## GeSi5N8 (Pm, monoclinic)
DFT-LDA results
computed largest energy gap near the Fermi level: 3.811 eV
computed occupied-unoccupied gap: 3.811 eV

## Ge2SiN4 (Pm, monoclinic)
HSE06@PBE results
computed largest energy gap near the Fermi level: 4.202 eV
computed occupied-unoccupied gap: 4.202 eV

## WS2 (tungsten disulfide), Se-on-S substitution in a sheet, sublattice concentration 1/24
DFT (PBEsol) results
computed largest energy gap near the Fermi level: 1.799 eV
computed occupied-unoccupied gap: 1.799 eV

## Ba3Hf2SnO9 (P4/mmm, tetragonal), N-on-O substitution (site 2 of 4), doped with 11.1% nitrogen
PBE0 results
computed largest energy gap near the Fermi level: 2.553 eV
computed occupied-unoccupied gap: 0.000 eV
total spin moment ms of the cell: 1 Bohr magnetons
largest on-site spin moment: 0.609 Bohr magnetons

## Cd2SnO4 (cadmium stannate) (Pbam, orthorhombic), neutral Cd vacancy, 28-atom simulation cell
DFT (PBEsol) results
computed largest energy gap near the Fermi level: 0.872 eV
computed occupied-unoccupied gap: 0.000 eV

## alpha-germanium telluride (R3m, rhombohedral), (0001) biaxial strain, ε∥ = +1%
DFT (PBEsol) results
computed largest energy gap near the Fermi level: 0.481 eV
computed occupied-unoccupied gap: 0.481 eV
measured: unstrained GeTe (R3m): optical gap = 0.8 eV (crystalline, approximate absorption edge, probably Burstein-shifted above the true gap)

## LiAsSe2 (C2/m, monoclinic), neutral Se vacancy (6-fold site), 32-atom simulation cell
HSE06+D3(BJ)-ATM results
computed largest energy gap near the Fermi level: 0.698 eV
computed occupied-unoccupied gap: 0.698 eV
measured: undoped LiAsSe2 (Cc): band gap = 1.06 eV (powder)

## InGaAl2O6 (R3, rhombohedral), neutral Al vacancy (site 2 of 2), 40-atom simulation cell
PBE+D4 results
computed largest energy gap near the Fermi level: 2.606 eV
computed occupied-unoccupied gap: 0.000 eV

## RbKAl2F8 (Cmmm)
HSE06@PBE results
computed largest energy gap near the Fermi level: 9.406 eV
computed occupied-unoccupied gap: 9.406 eV

## CuAu-ordered GaAlAs2, Ge-on-As substitution, sublattice concentration 1/16
RPBE results
computed largest energy gap near the Fermi level: 1.202 eV
computed occupied-unoccupied gap: 0.000 eV

## CaZnPI (R3m), neutral Ca-on-Zn antisite, 28-atom cell
GLLB-SC results
computed largest energy gap near the Fermi level: 2.886 eV
computed occupied-unoccupied gap: 2.886 eV

## GeSn3Si2N8 (C2, monoclinic)
DFT (PBEsol) results
computed largest energy gap near the Fermi level: 1.060 eV
computed occupied-unoccupied gap: 1.060 eV